First-principles data

We ran HSE on M-yttrium tantalate (C2/c) and found that its calculated energy band gap is 5.7 eV. As measured, it has a band gap of 5.0 eV (transmittance). We ran GGA-PBEsol on orthorhombic Sr₂Au₂ZnSi₅ (Amm2) and found that its calculated energy band gap is 0.0 eV.